DFT results

formula & space group & system & experiment & functional & remark & result \\
\hline
La$_{2}$Ir$_{3}$AgGa$_{4}$ & P$\bar{4}$m2, #115 & neutral lanthanum antisite on the gallium site (site 2 of 3), 30-atom cell & - & SOGGA & - & N(E) within ~0.4 eV of E$_{F}$ 0.619 states/eV per atom \\
willemite-type Zn$_{2}$GeO$_{4}$ & - & - & refractive index 1.769 (at 589 nm, middle principal value) & r²SCAN & - & average ε$_{∞}$ 3.295; long-wavelength index of refraction (isotropic average) 1.815; refractive index difference n$_{e}$ − n$_{o}$ 0.035 \\
Ba$_{5}$Al$_{6}$ & P$\bar{6}$m2, #187 & rubidium replacing barium (5-fold site), 1 in 15 & - & rev-vdW-DF2 & - & N(E) within ~0.4 eV of E$_{F}$ 0.628 states/eV per atom \\
PtNi$_{3}$Cu$_{2}$Al$_{4}$ & P3m1, #156 & - & - & PBEsol & without LO-TO splitting & highest Γ-point phonon frequency 394 cm^-1 \\
Sr$_{2}$PdAg & P2$_{1}$/m, #11 & (010) facet, 6.9 Å film & - & PBEsol & - & WF 2.96 eV \\
IrNi$_{3}$ & P4/mmm, #123 & (110) facet, 5.5 Å film & - & HISS & doubtful: the cells may be in different spin or electronic states, so their differences needn't come from the stated change & N(E) within ~0.2 eV of E$_{F}$ 0.196 states/eV per atom; degree of spin polarisation around E$_{F}$ 6.66 %; maximum spin magnetic moment on a single atom 1.299 μ_B \\
ScFe$_{4}$As$_{2}$ & P4$_{2}$/mnm, #136 & - & - & PBEsol & - & mean atomic volume 12.8 Å³/atom \\
SrRh2SiGe & P4/nmm & (110) surface, 8.5 Å film & - & r²SCAN & - & average nearest-neighbour interatomic distance 2.558 Å; film thickness t from the outermost nuclear positions 6.632 Å; shortest nearest-neighbor distance 2.326 Å \\
half-Heusler MnIrSn & - & - & - & r²SCAN & - & C$_{44}$ 32.43 GPa; maximum spin magnetic moment on a single atom 4.071 μ_B; Hill-averaged Poisson ratio 0.383; longitudinal sound speed in the polycrystalline material 4.075 km s⁻¹; aggregate shear-wave velocity V$_{S}$ 1.777 km s⁻¹; Debye temperature from elastic constants 222.3 K \\
AlB$_{3}$P$_{2}$As$_{2}$ & P3m1, #156 & (11$\bar{2}$0) facet, 6.7 Å film & - & HSE06 & doubtful: it includes the strain energy of another functional's geometry & E$_{surf}$ 0.63 J m⁻² \\
Hf$_{6}$CN$_{2}$ & P$\bar{3}$1m, #162 & (11$\bar{2}$0) facet, 11.1 Å film & - & PBEsol & - & N(E) within ~0.2 eV of E$_{F}$ 0.929 states/eV per atom \\
Mg$_{2}$Au$_{3}$Ag$_{3}$ & Immm, #71 & (100) facet, 9.6 Å film & - & PBEsol & doubtful & N(E) within ~0.2 eV of E$_{F}$ 0.309 states/eV per atom \\
SrHN & Cmcm, #63 & (100) facet, 12.9 Å film & - & MACE-MPA-0 (machine-learned potential) & - & E$_{surf}$ 0.19 J m⁻² \\
Sr2ZrTaO6 & P-1 & In substituting for Ta, 1 in 4 & - & r²SCAN & - & a-axis length 5.768 Å; cell length b 5.771 Å; c 5.771 Å; mean distance between the dopant and its 6 nearest neighbours 2.141 Å; ΔV/V (per-atom volumes) 0.504 % \\
Zr$_{2}$TiSe$_{6}$ & - & neutral selenium antisite on the titanium site in a sheet, 36-atom cell, from the pure elements & - & HSE06 & doubtful: it includes the strain energy of another functional's geometry & formation energy 4.89 eV \\
CaMg$_{3}$ & P6$_{3}$/mmc, #194 & (10$\bar{1}$1) facet, 15.7 Å film & - & HSE06 & - & computed E$_{gap}$ 0.00 eV \\
Ag2In2SeTe3 & C2 & - & - & MACE-MPA-0 (machine-learned potential) & - & Debye temperature from elastic constants 151.0 K \\
Bi2Se3 & P21/m & (100) surface, 14.4 Å film & bulk Bi2Se3 (rhombohedral alpha, R-3m): band gap 0.35 eV & WC & - & computed E$_{gap}$ 0.98 eV \\
In3Ga4AlSb8 & Cm & neutral Al-on-In antisite (site 2 of 3), 48-atom cell, from the pure elements & - & r²SCAN+rVV10 & doubtful: it includes the strain energy of another functional's geometry & formation energy -0.13 eV \\
MnPbTeO$_{6}$ & P312, #149 & (11$\bar{2}$0) facet, 7.7 Å film & - & r²SCAN & not the ground state & computed E$_{gap}$ 1.40 eV \\
Ta$_{2}$Nb$_{5}$Co$_{6}$ & R$\bar{3}$m, #166 & - & - & PBEsol & - & incompressibility 237 GPa \\
TlTaF6 & R-3m & - & - & SevenNet-0 (machine-learned potential) & - & mean atomic volume 18.5 Å³/atom \\
orthorhombic ZnGeN$_{2}$ & - & (010) facet, 9.6 Å film & - & vdW-DF-cx & - & ionization energy 5.92 eV \\
SrTaIr$_{2}$Al & I$\bar{4}$m2, #119 & (100) facet, 6.3 Å film & - & vdW-DF-cx & - & WF 3.43 eV \\
ordered LaAs$_{0.5}$Sb$_{0.5}$ & P6$_{3}$/mmc, #194 & (11$\bar{2}$0) facet, 11.0 Å film & - & PBEsol & - & N(E) within ~0.2 eV of E$_{F}$ 0.360 states/eV per atom \\
Mg$_{2}$LaAs$_{2}$ & - & (10$\bar{1}$1)-oriented film, about 10 Å thick (on the ordered crystal's own axes), with Bi for the outermost As & - & r²SCAN-L & - & WF 4.33 eV \\
BaCaSb & P4/nmm & (100) surface, 12.3 Å film & - & HSE06 & - & WF 2.69 eV \\
Y$_{2}$Te$_{3}$ & Fddd, #70 & (001) facet, 12.9 Å film & - & vdW-DF3-opt2 & - & EA 4.13 eV \\
Hf$_{2}$Pt$_{3}$Pd & P4mm, #99 & (110) facet, 4.8 Å film & - & r²SCAN & - & average nearest-neighbour interatomic distance 2.642 Å; film thickness t from the outermost nuclear positions 2.320 Å; shortest nearest-neighbor distance 2.622 Å \\
HfZrV$_{2}$C$_{3}$N & P2/m, #10 & - & - & HSE06 & - & formation energy from the elements -0.94 eV per atom \\
Bi$_{2}$Te$_{2}$Se & P2$_{1}$/m, #11 & (010) facet, 6.5 Å film & - & PBEsol & doubtful: the cell's symmetry or starting geometry may have kept it from a lower structure & EA 4.59 eV \\
Cu$_{5}$Zn$_{6}$ & Immm, #71 & - & - & SG4 & - & N(E) within ~0.4 eV of E$_{F}$ 0.288 states/eV per atom \\